{"formula": "VZrHf2N2", "sg": "Pm", "xc": "DFT-r2SCAN", "volume [A^3/atom]": 14.3}
{"formula": "Ca2ZnSi", "sg": "Amm2", "xc": "DFT-r2SCAN", "volume [A^3/atom]": 25.2}
{"formula": "Ba2CaSeO6", "sg": "Fm-3m", "xc": "SCAN", "volume [A^3/atom]": 13.8}
{"formula": "Zn2RuGe", "sg": "P63/mmc", "xc": "SevenNet-l3i5 (machine-learned potential)", "remark": "doubtful: it relaxed to a cell whose proportions differ from the given one's by over 8%", "volume [A^3/atom]": 15.0}
{"formula": "Cu3SrO4", "sg": "P4/mmm", "xc": "DFT-HSE06", "remark": "doubtful", "theoretical band gap [eV]": 0.61}
{"formula": "HgMg3O4", "sg": "Cmmm", "xc": "SCAN0", "theoretical direct band gap [eV]": 3.567}
{"formula": "CoRuTa", "sg": "P63/mmc", "case": "at a pressure of 6 GPa", "xc": "PET-OMat-S (machine-learned potential)", "wavenumber of the lowest-lying optical phonon at the Brillouin zone centre (negative if imaginary) [cm^-1]": 88.77}
{"formula": "WIrO5", "sg": "Amm2", "xc": "DFT-PBEsol", "volume [A^3/atom]": 12.9}
{"formula": "Al3Pd2Sr", "sg": "P6/mmm", "xc": "LAK", "volume [A^3/atom]": 19.4}
{"formula": "SnSi3", "sg": "R3m", "xc": "DFT (LDA)", "E_form [eV per atom]": 0.13}
{"formula": "GaZn2Lu3", "sg": "P4/mmm", "case": "lattice parameters set to Y3Zn2Ga values", "xc": "DFT-PBEsol", "intrinsic resistivity at 300 K [uOhm cm]": 35.1}
{"formula": "hexagonal indium(III) nitride", "xc": "rev-vdW-DF2", "volume [A^3/atom]": 16.2, "lab value": "volume 15.39 Å³/atom (diffraction)"}